Simulation summary

Calculations on zinc-blende MgSe (F-43m) with r2SCAN meta-GGA yield an atomic volume of 26.2 Å³/atom.
Calculations on Ba2Ru (P63mc, #186) with PET-OMat-S (machine-learned potential) (remark: doubtful: it relaxed to a cell whose proportions differ from the given one's by over 8%) yield an atomic volume of 40.9 Å³/atom.
Calculations on LaSeO3Cl (P21/m) with HSE06 hybrid DFT yield an atomic volume of 23.6 Å³/atom.
With HSEsol, we obtain for MgCdZnS3 (R3m, #160) an atomic volume of 22.0 Å³/atom.
With r2SCAN meta-GGA, we obtain for Sr2SeF2 (I4/mmm, #139) an atomic volume of 20.7 Å³/atom.
Calculations on ZrMoN2 (Pmmn) with DFT (PBEsol) yield an atomic volume of 10.8 Å³/atom.
Calculations on ilmenite-type ZnGeO3 (R-3) with r2SCAN meta-GGA yield an atomic volume of 9.9 Å³/atom.
With r2SCAN meta-GGA, we obtain for GaAlSSe2 (Cc, #9) an atomic volume of 24.3 Å³/atom.
Calculations on La2PtSn3 (Imm2) with PET-OMAD-S (machine-learned potential) yield an atomic volume of 27.4 Å³/atom.
Calculations on Li2O (P42/mnm) (-0.75% uniaxial strain along [100]) with vdW-DF-C09 yield an atomic volume of 9.8 Å³/atom. As measured, unstrained Li2O (Fm-3m) has a volume of 8.23 Å³/atom (diffraction).
With DFT (PBEsol), we obtain for KNaN2Cl (C2/m, #12) an atomic volume of 19.7 Å³/atom.
With r2SCAN meta-GGA, we obtain for NbZn2Al (P4/mmm) an atomic volume of 15.0 Å³/atom.
With r2SCAN meta-GGA, we obtain for CdTiTa (P4/nmm, #129) an atomic volume of 18.6 Å³/atom.
With r²SCAN+rVV10, we obtain for Sr2MnSnO6 (I4/m, #87) ((001) plane strained biaxially by -2.4%) an atomic volume of 11.6 Å³/atom.
With DFT (PBEsol), we obtain for MnP-type WP (Pnma, #62) ((010) plane strained biaxially by +1%) an atomic volume of 14.4 Å³/atom. When unstrained WP (Pnma) is measured, the volume is 14.39 Å³/atom (diffraction).
Calculations on TlSbS3 (Cmc21, #36) with HSE06+D3(BJ) yield an atomic volume of 23.0 Å³/atom.
Calculations on LaAg2Al2 (I4/mmm) with LAK yield an atomic volume of 22.6 Å³/atom.
With HSE06 hybrid DFT, we obtain for Ti2PdRhZn2In2 (P-4m2, #115) an atomic volume of 16.1 Å³/atom.
Calculations on Rb2PtSe2 (Immm, #71) ((100) plane strained biaxially by +2.4%) with r2SCAN meta-GGA yield an atomic volume of 30.7 Å³/atom.
With r2SCAN meta-GGA, we obtain for ZrRh5 (P2/m, #10) an atomic volume of 14.8 Å³/atom.
With DFT (PBEsol), we obtain for ordered Ba0.5Ca0.5PtO3 (Amm2, #38) an atomic volume of 12.4 Å³/atom.
With DFT-LDA, we obtain for CeCuOSe (P4/nmm, #129) an atomic volume of 16.1 Å³/atom.
With DFT (PBEsol), we obtain for Na2Ag3Br5 (C2/m, #12) an atomic volume of 24.0 Å³/atom.
With r2SCAN meta-GGA, we obtain for BaSrBi2S5 (Cm, #8) an atomic volume of 29.5 Å³/atom.